- trigonal Mo3Se6Te2W (P3m1, no. 156): HSE06@PBE theoretical smallest valence-to-conduction band gap at the same k-point 1.604 eV
- Cs4Au6S5 (P31m), -1.5% uniaxial strain along [11-20], other dimensions held: HSE06@PBE theoretical smallest valence-to-conduction band gap at the same k-point 3.143 eV
- MoTe2, 2D form: PBE0@PBE theoretical smallest valence-to-conduction band gap at the same k-point 2.280 eV
- beta-cristobalite O2Si (I-42d, no. 122): HSE06@PBE theoretical smallest valence-to-conduction band gap at the same k-point 7.539 eV; vs expt.: O2Si (P42/mnm): optical gap = 8.75 eV (single crystal, 290 K, optical absorption threshold)
- rhombohedral Cl8Hf3Na2 (R3m, no. 160), (11-20) plane strained biaxially by +4.5%: PBE0@PBE theoretical smallest valence-to-conduction band gap at the same k-point 1.690 eV
- orthorhombic CdS2SeZn2 (Imm2, no. 44): HSE06@PBE theoretical smallest valence-to-conduction band gap at the same k-point 2.250 eV
- tetragonal BaHI (P4/nmm, no. 129), [100], [001] shear strain component = +1.12%: HSE06 theoretical smallest valence-to-conduction band gap at the same k-point 3.824 eV
- trigonal P2Pd3S8 (P-3m1, no. 164), uniaxial strain ε = +3% along [1-100]: LDA theoretical smallest valence-to-conduction band gap at the same k-point 1.529 eV